Q: What does GGA-PBEsol give for rhombohedral ordered InP₀.₂Sb₀.₈ [R3m]?
A: The V/N is 32.7 Å³/atom.

Q: What does SevenNet-0 (machine-learned potential) give for orthorhombic CaLaPdCu intermetallic [Amm2]?
A: The Voigt–Reuss–Hill shear modulus is 11.81 GPa, the Young's modulus (Voigt–Reuss–Hill average) is 32.82 GPa, the Hill-averaged Poisson ratio is 0.390, the polycrystalline longitudinal sound velocity is 3.329 km/s, the transverse sound velocity vt of the polycrystalline aggregate is 1.415 km/s and the θD^el is 163.8 K.

Task: estimate the Stillinger-Weber (force field) result for trigonal Cd₂HgZnS₄ (cadmium mercury zinc sulfide) [P3m1].
Answer: Voigt–Reuss–Hill shear modulus 35.79 GPa, Young's modulus (Voigt–Reuss–Hill average) 92.38 GPa, elastic constant C11 124.6 GPa, elastic constant C12 48.75 GPa, elastic constant C13 46.30 GPa and elastic constant C33 129.8 GPa

Task: estimate the r2SCAN meta-GGA result for trigonal CoPtW₂P₄ (cobalt platinum tungsten phosphide) [P3̄m1].
Answer: ρph(300 K) in the ab plane 31.70 μΩ cm, phonon-induced electrical resistivity in the c direction at 300 K 65.70 μΩ cm, electron-phonon mass enhancement parameter λ 0.445 and electron mean free path at 300 K 5.813 nm

Q: What does GGA-PBEsol give for orthorhombic Y₂Na₂S₂TeSe [Amm2]?
A: The theoretical VBM–CBM gap is 1.07 eV.

Q: What does r²SCAN+rVV10 give for trigonal Cd₂Be₂SeTe₃ [P3m1]?
A: The theoretical direct band gap is 1.167 eV.

Task: estimate the DSH result for rhombohedral CaSc₂HfO₆ (calcium scandium hafnium oxide) [R3̄].
Answer: theoretical VBM–CBM gap 8.08 eV

Q: What does r²SCAN+D4 give for triclinic Zn₃InAlSe₃S₃ [P1] (remark: doubtful: it includes the strain energy of another functional's geometry)?
A: The excess enthalpy over a mechanical mixture of R3 Zn₃InAlSe₆ and R3 Zn₃InAlS₆ is 3.006 meV atom⁻¹.

Task: estimate the HISS result for CsRbHOCl [P1] (-0.75% biaxial strain in the (001) plane).
Answer: lowest zone-center optical phonon frequency (negative if imaginary) 34.17 cm⁻¹

Q: What does AM05 give for tetragonal RbAuC₂ (rubidium gold carbide) [P4₂/mmc]?
A: The V/N is 28.0 Å³/atom.

Task: estimate the DFT-LDA result for hexagonal TaNb₂N₃ (tantalum niobium nitride) [P6₃/mmc].
Answer: N(E) within ~0.4 eV of EF 0.209 states/eV per atom

Q: What does GGA-PBEsol give for monoclinic AuInSn intermetallic [P2/m]?
A: The lowest zone-center optical phonon frequency (negative if imaginary) is 34.70 cm⁻¹, the electron-phonon mass enhancement parameter λ is 0.854 and the electron mean free path at 300 K is 5.767 nm.

Q: What does LAK give for tetragonal CaNi₂GaSi (calcium nickel gallium silicide) [I4mm]?
A: The N(E) within ~0.2 eV of EF is 0.642 states/eV per atom.

Task: estimate the GGA-PBEsol result for Ta2Nb3VN6 [P-6m2] (remark: without LO-TO splitting).
Answer: highest phonon wavenumber at q = 0 (without LO–TO splitting) 674 cm⁻¹

Task: estimate the CAM-B3LYP result for rhombohedral Ca₂AuN (calcium gold nitride) [R3̄m] (in the Ba₂AuN lattice).
Answer: theoretical VBM–CBM gap 3.30 eV

Task: estimate the GGA-PBEsol result for monoclinic yttrium(III) selenide [C2/m].
Answer: ε(0) 17.8

Q: What does GGA-PBEsol give for tetragonal CsZnAs (cesium zinc arsenide) [P4/nmm]?
A: The V/N is 27.7 Å³/atom.

Q: What does HSE12s give for ScGa2AlN4 [Pmm2] (+1% uniaxial strain along [100])?
A: The theoretical direct band gap is 4.135 eV.

Q: What does r2SCAN meta-GGA give for Y2Ir6B [Fm-3m]?
A: The V/N is 15.3 Å³/atom.

In experiments on SiC (R3m) at ambient pressure, the volume is 10.33 Å³/atom (diffraction).
Task: estimate the PBEsol+D3(BJ) result for orthorhombic silicon carbide [Cmmm] (at 6 GPa).
Answer: V/N 13.6 Å³/atom

Task: estimate the rev-vdW-DF2 result for orthorhombic Pt₃Mg intermetallic [Cmmm].
Answer: transverse sound velocity vt of the polycrystalline aggregate 2.202 km/s and θD^el 295.5 K

Q: What does HSE06+D3 give for Pb2CdI6 [P-31m] (-2.25% biaxial strain in the (0001) plane)?
A: The theoretical direct band gap is 3.380 eV, the energy relative to the unstrained structure is 4.723 meV atom⁻¹ and the half-trace of the in-plane stress tensor (compression negative) is -0.790 GPa.

Task: estimate the GGA-PBEsol result for BaB2SiTe6 [P1] (remark: without LO-TO splitting).
Answer: highest phonon wavenumber at q = 0 (without LO–TO splitting) 556 cm⁻¹

Task: estimate the HSEsol result for rhombohedral Ge₅SSe₃Te [R3m].
Answer: electron band mass 0.31 m_0